Computed values

Calculations on trigonal AlBN2 in P-3m1, no. 164 with optB86b-vdW yield a V/N of 10.7 Å³/atom.
With LDA, we obtain for cubic mercury(I) oxide (Hg2O) in Pn-3m, no. 224 a V/N of 21.9 Å³/atom.
Calculations on InCuO in Cmme with GGA-PBEsol (remark: doubtful) yield a V/N of 17.0 Å³/atom.
With LAK, we obtain for orthorhombic AuAg9In2 in Cmmm, no. 65 a V/N of 20.0 Å³/atom.
With GGA-PBE, we obtain for cubic Hg4TeSe3 in P-43m, no. 215 ((001) biaxial strain, ε = +1%) a V/N of 32.7 Å³/atom.
Calculations on cubic titanium arsenide (TiAs) in Fm-3m, no. 225 with GGA-PBE yield a V/N of 17.5 Å³/atom.
Calculations on B2 titanium aluminide in Pm-3m, no. 221 with PBEsol+U yield a V/N of 15.7 Å³/atom.
Calculations on trigonal VSi3C4 in P3m1, no. 156 with PET-OMAD-S (machine-learned potential) yield a V/N of 10.6 Å³/atom.
Calculations on Mn6SiSnC2 in P4/mmm with GGA-PBEsol yield a V/N of 10.8 Å³/atom.
Calculations on monoclinic In3AlB2N6 in Cm, no. 8 (at 5 GPa) with SevenNet-l3i5 (machine-learned potential) yield a V/N of 11.0 Å³/atom.
With MACE-MPA-0 (machine-learned potential), we obtain for tetragonal Hg2SSe in P-4m2, no. 115 ((001) biaxial strain, ε = -0.5%) a V/N of 29.0 Å³/atom.
Calculations on orthorhombic W3MoC4 in Imm2, no. 44 (ε_[100] = -1.5%, uniaxial) with GGA-PBEsol yield a V/N of 10.2 Å³/atom.
Calculations on orthorhombic TiTaMoAl9 in Fmm2, no. 42 with GGA-PBE yield a V/N of 15.6 Å³/atom.
With CHGNet 0.3.0+D3(BJ) (machine-learned potential), we obtain for monoclinic Nb2AsP in Pc, no. 7 (ε_[010] = +0.5%, uniaxial) a V/N of 16.4 Å³/atom.
With PW91, we obtain for cubic cesium lead bromide in Pm-3m, no. 221 a V/N of 43.2 Å³/atom. When it is measured, the volume is 40.45 Å³/atom (diffraction).
Calculations on orthorhombic BaZrGe2O7 in Imma, no. 74 with rigid-ion Morse (force field) yield a V/N of 11.9 Å³/atom.
Calculations on Ti2Nb3Mo3 in Pmm2 (+1.2% biaxial strain in the (010) plane) with r²SCAN yield a V/N of 16.8 Å³/atom.
Calculations on rhombohedral Sc2PbHfO6 in R-3, no. 148 (at 3 GPa) with SevenNet-l3i5+D3(BJ) (machine-learned potential) yield a V/N of 14.0 Å³/atom.
Calculations on cubic LiCa2Ga in Fm-3m, no. 225 with GGA-PBEsol yield a V/N of 25.5 Å³/atom.
Calculations on tetragonal Ag2InGaS4 in I-4, no. 82 (at 2 GPa) with GGA-PBE yield a V/N of 22.9 Å³/atom.
With PET-OMat-S (machine-learned potential), we obtain for tetragonal NiGa4 in I4/mmm, no. 139 a V/N of 17.4 Å³/atom.
Calculations on rutile-type tungsten dioxide (at 2.5 GPa) with GGA-PBE yield a V/N of 11.0 Å³/atom. Experiment gives WO2 (P21/c) at ambient pressure a volume of 11.09 Å³/atom (diffraction).
With r²SCAN, we obtain for CoPtGeSi in P21 (+2.4% uniaxial strain along [100]) a V/N of 13.5 Å³/atom.
Calculations on tetragonal HfZrC2O8 in I-4m2, no. 119 (at 1.5 GPa) with SevenNet-0 (machine-learned potential) yield a V/N of 9.6 Å³/atom.
With WC, we obtain for rock-salt SnTe in Fm-3m (-2% biaxial strain in the (001) plane) a V/N of 30.5 Å³/atom. Measurements on unstrained SnTe (Fm-3m) find a volume of 31.11 Å³/atom (diffraction).
Calculations on FePtNi2 in C2/m with GGA-PBE yield a V/N of 12.6 Å³/atom.
With PET-OMat-S (machine-learned potential), we obtain for beta-NiZn in Pm-3m, no. 221 a V/N of 12.0 Å³/atom. Experiment gives NiZn (Pm-3m) a volume of 12.30 Å³/atom (diffraction).
With GGA-PBEsol, we obtain for cubic LuYOsMg in F-43m, no. 216 a V/N of 20.7 Å³/atom.
With r²SCAN, we obtain for orthorhombic Si4C3Ge in Amm2, no. 38 a V/N of 12.6 Å³/atom.
Calculations on wurtzite indium arsenide ((0001) biaxial strain, ε = +1.5%) with PET-OMAD-S (machine-learned potential) yield a V/N of 28.9 Å³/atom. Experiment gives unstrained InAs (F-43m) a volume of 27.79 Å³/atom (diffraction).
Calculations on AgAlNCl in R3m with PBE+D3(BJ) yield a V/N of 19.4 Å³/atom.
With PET-OMAD-S+D3(BJ) (machine-learned potential), we obtain for AlB3N4 in Imm2 a V/N of 10.2 Å³/atom.